Calculated properties

Task: estimate the MACE-MPA-0+D3(BJ) (machine-learned potential) result for Zr2SSe3 [P3m1].
Answer: shear modulus (Hill average) 22.65 GPa, Young's modulus (Hill average) 55.71 GPa, elastic constant C11 116.0 GPa, elastic constant C12 18.79 GPa, elastic constant C13 7.57 GPa and elastic constant C33 44.78 GPa

Task: estimate the SevenNet-l3i5 (machine-learned potential) result for NbYMg$_4$O$_8$ [I-4, no. 82].
Answer: shear modulus (Hill average) 26.74 GPa, Young's modulus (Hill average) 72.25 GPa, elastic constant C11 105.4 GPa, elastic constant C12 69.80 GPa, elastic constant C13 68.60 GPa and elastic constant C33 102.2 GPa

Q: What does GGA-PBEsol give for TiO$_2$ [Fd-3m, no. 227]?
A: The shear modulus (Hill average) is 17.44 GPa and the Young's modulus (Hill average) is 49.34 GPa.
Experimentally, TiO2 (P42/mnm) has a shear modulus of 111.6 GPa (Hill average of measured elastic constants). Experimentally, TiO2 (phase not stated) has a Young's modulus of 280 GPa (typical, dense ceramic).

Q: What does GGA-PBE give for Hg6SSe4Te [P3m1] (on the lattice of Cd6SSe4Te) (remark: doubtful)?
A: The shear modulus (Hill average) is 10.88 GPa, the Young's modulus (Hill average) is 30.33 GPa, the elastic constant C11 is 61.68 GPa, the elastic constant C12 is 45.61 GPa, the elastic constant C13 is 34.33 GPa and the elastic constant C33 is 76.93 GPa.